Simulation summary

[GLLB-SC] AlBP2 (R3m, #160), +2.4% [1-100]/[0001] shear strain: theoretical smallest direct gap = 2.026 eV
[r2SCAN] nickel palladium zinc arsenide Ni3PdZn4As4 (P-43m, #215): volume = 15.4 Å³/atom
[PBEsol] copper tin fluoride CuSnF6 (P-1, #2), under uniaxial strain of -4.5% in the [010] direction, other dimensions fixed: lowest optical phonon at the zone centre (negative if imaginary) = 108.4 cm⁻¹
[AM05] Nb-Ni compound NbNi2 (Immm, #71): theoretical band gap = 0.00 eV
[r²SCAN+rVV10] barium hafnium zirconium oxide Ba2HfZrO6 (Fm-3m, #225): theoretical band gap = 3.90 eV
[sX-LDA] Zn2STe (P3m1, #156), uniaxially strained by -1.5% along [0001]: theoretical band gap = 1.00 eV [experiment: unstrained ZnS0.5Te0.5 (alloy): band gap = 2.36 eV]
[PBEsol] Pb2CGe (P-4m2): elastic constant C33 = 71.20 GPa, elastic constant C44 = 26.36 GPa, Poisson's ratio (Hill average) = 0.352, longitudinal speed of sound in a polycrystal = 3.153 km/s, transverse speed of sound in a polycrystal = 1.508 km/s, elastic Debye temperature = 173.7 K
[PET-MAD-S 1.6+D3(BJ) (machine-learned potential)] Rb2CdF2Cl2 (I4/mmm, #139), external pressure of 1.5 GPa: lowest optical phonon at the zone centre (negative if imaginary) = 58.65 cm⁻¹
[PBEsol] barium strontium gallium oxide Ba2SrGa2O6 (C2/m, #12): electron effective mass = 0.42 m_e
[RPA@r²SCAN] RbIBr2 (R-3m, #166): formation energy = -1.20 eV/atom
[r²SCAN+SOC] Rb2AuBi (Cmcm), on the lattice of Rb2AgBi: theoretical smallest direct gap = 1.227 eV
[evGW@r²SCAN] strontium calcium iodide SrCaI4 (Cmmm, #65): theoretical band gap = 6.89 eV
[rev-vdW-DF2] Ti4PtLi (P4/mmm), -2.4% biaxial strain in the (110) plane: density of states within about 0.2 eV of the Fermi level = 0.571 states/eV per atom, energy relative to the unstrained cell = 7.909 meV/atom, mean in-plane stress, positive in tension = -3.336 GPa
[HSE06] tantalum silicide Ta2Si (I4/mcm, #140), +1.2% isotropic strain within the (110) plane: lowest optical phonon at the zone centre (negative if imaginary) = 92.19 cm⁻¹
[vdW-DF3-opt2] hexagonal-diamond Ge (P63/mmc): lowest optical phonon at the zone centre (negative if imaginary) = 36.87 cm⁻¹
[r2SCAN] AcCuSeO6 (P312, #149) (remark: doubtful: two programs disagree under PBEsol): magnetic moment = 0.22 μB/atom
[SevenNet-l3i5 (machine-learned potential)] rubidium osmium fluoride RbOsF6 (R-3m, #166), same cell size and shape as CsOsF6 (remark: without LO-TO splitting): highest zone-center phonon = 637 cm-1
[LDA] Ge5Si2C (P3m1, #156): lowest optical phonon at the zone centre (negative if imaginary) = 62.16 cm⁻¹
[HSE06] Ba-Mg-Au-Sn compound BaMgAu2Sn (I-4m2, #119): formation energy = -0.63 eV/atom
[LDA] LuAgSeTe (R-3m, #166) (remark: doubtful: it includes the strain energy of another functional's geometry): formation energy = -0.92 eV/atom
[HSE06] open-framework Si (Si24), uniaxially strained by -1.6% along [010] (remark: without LO-TO splitting): highest zone-center phonon = 557 cm-1 [experiment: unstrained Si (diamond cubic, Fd-3m): highest zone-centre phonon = 520 cm⁻¹ (single crystal, micro-Raman)]
[PBEsol] Ti-Cu-Pd compound Ti2CuPd5 (I4/mmm, #139), -1.2% isotropic strain within the (001) plane (remark: doubtful: two programs disagree under PBEsol): density of states within about 0.2 eV of the Fermi level = 1.062 states/eV per atom
[PBEsol] tin silicide Sn2Si3 (R3m, #160), same cell size and shape as Ge2Si3: density of states within about 0.2 eV of the Fermi level = 0.107 states/eV per atom
[MACE-MPA-0 (machine-learned potential)] Hf2CrMn2Fe (C2/m) (remark: without LO-TO splitting): highest zone-center phonon = 334 cm-1